Simulation summary

- AgYZn4 (space group P6/mmm): r2SCAN resistivity from phonons at 300 K (in the basal plane) 17.03 μΩ cm, resistivity from phonons at 300 K (along c) 28.01 μΩ cm, electron-phonon coupling constant λ 0.603, electrons' mean free path at 300 K 6.071 nm
- Na2CdGeTe2Se2 (space group C2): PBEsol lowest optical phonon at the zone centre (negative if imaginary) 48.56 cm⁻¹
- BeCd3Te4 (space group Pmm2): r2SCAN lowest optical phonon at the zone centre (negative if imaginary) 32.61 cm⁻¹, mean lattice thermal conductivity at 300 K 4.121 W/(m K), mean lattice thermal conductivity at 300 K with a single isotope of each element 4.189 W/(m K)
- CdSiP2 (space group I-42d), +3.6% uniaxial strain along [110], other dimensions held: LDA energy relative to the unstrained cell 11.89 meV/atom, uniaxial stress, positive in tension 5.039 GPa
- AuInSn (space group P42/mmc): MS-B86bl density of states within about 0.2 eV of the Fermi level 0.330 states/eV per atom
- Ag2CuAsS4 (space group I-4): PBEsol bulk modulus 72 GPa
- RbLaSnBr6 (space group P312), +2% biaxial strain in the (11-20) plane: r2SCAN strain normal to the (11-20) plane -2.211 %
- Ti2Mo2C3 (space group C2/m): MACE-MPA-0 (machine-learned potential) volume 11.5 Å³/atom
- Sr2Co3O5 (space group Immm): LDA density of states within about 0.2 eV of the Fermi level 0.970 states/eV per atom, spin polarisation near the Fermi level -67.08 %, largest spin moment on one atom 2.081 μB
- Pt4S2Se5Te (space group P3m1), +1% biaxial strain in the (0001) plane: r²SCAN+D3(BJ) lowest optical phonon at the zone centre (negative if imaginary) 22.37 cm⁻¹
- Ti3STe5 (space group P3m1), on the lattice of Hf3STe5: r²SCAN+rVV10 (remark: without LO-TO splitting) highest zone-center phonon frequency 285 cm-1
- In6AlAs6Bi (space group R3m): PET-MAD-S 1.6 (machine-learned potential) (remark: without LO-TO splitting) highest zone-center phonon frequency 298 cm-1
- ordered SnS0.4Se0.6 (space group Immm): PET-OMat-S (machine-learned potential) highest zone-centre vibration of the computed cell 179.1 cm⁻¹
- BaSrPb2O6 (space group Imm2): PBEsol lowest optical phonon at the zone centre (negative if imaginary) -74.50 cm⁻¹
- VTiS3Se (space group P3m1): LDA density of states within about 0.2 eV of the Fermi level 0.575 states/eV per atom, largest spin moment on one atom 0.000 μB
- potassium aluminate (space group I-42d): MACE-MPA-0 (machine-learned potential) volume 15.0 Å³/atom; vs experimental value: KAlO2 (Pbca): volume 14.35 Å³/atom (300 K, diffraction)
- Nb3CN2 (space group Amm2): PBEsol+DMFT largest lasting moment of a d shell in the paramagnet 0.042 μB, largest instantaneous moment of a d shell 1.630 μB, mass enhancement of the quasiparticles 1.064
- RbCdBiBr3Cl3 (space group P1): PBEsol volume 35.2 Å³/atom
- Mg3YCu4 (space group P4/mmm): r2SCAN volume 16.9 Å³/atom
- FrAsN2 (space group Fd-3m): HSE06 (remark: doubtful) hole mass (harmonic mean over directions) 0.933 m_e
- Ta3B2 (space group P4/mbm): PBEsol density of states within about 0.2 eV of the Fermi level 0.263 states/eV per atom
- Ba6ZrSe8 (space group Fm-3m): PBEsol computed smallest direct gap 1.836 eV
- ordered Mg0.4Zn0.6O (space group I-4m2), (001)-plane biaxial strain: -1%: PET-OMat-S+D3(BJ) (machine-learned potential) energy relative to the unstrained cell 0.834 meV/atom, mean in-plane stress, positive in tension -1.123 GPa
- Ru4PtNi (space group Cmmm): PBEsol lowest optical phonon at the zone centre (negative if imaginary) 127.2 cm⁻¹
- W2OF8 (space group C2/m): r²SCAN+rVV10 volume 15.1 Å³/atom
- MgPt2In (space group I4/mmm), (001)-plane biaxial strain: -1.5%: LDA computed band gap 0.00 eV
- BaPtSn3 (space group I4mm): optPBE-vdW density of states within about 0.2 eV of the Fermi level 0.362 states/eV per atom
- potassium uranate (space group I4/mmm): r2SCAN static dielectric constant 11.9
- nickel digermanide (space group Fm-3m): SevenNet-0 (machine-learned potential) volume 15.8 Å³/atom
- InAl3P2As2 (space group Amm2), +3.6% [100] uniaxial strain: r2SCAN lowest optical phonon at the zone centre (negative if imaginary) 61.60 cm⁻¹, mean lattice thermal conductivity at 300 K 27.60 W/(m K), mean lattice thermal conductivity at 300 K with a single isotope of each element 27.65 W/(m K)
- YZrF6 (space group Fm-3m), +1.5% strain along the [110] axis, no transverse cell relaxation: PBEsol (remark: without LO-TO splitting) highest zone-center phonon frequency 519 cm-1
- dihafnium silicide (space group I4/mcm), -1% [110] uniaxial strain: PBEsol lowest optical phonon at the zone centre (negative if imaginary) 107.2 cm⁻¹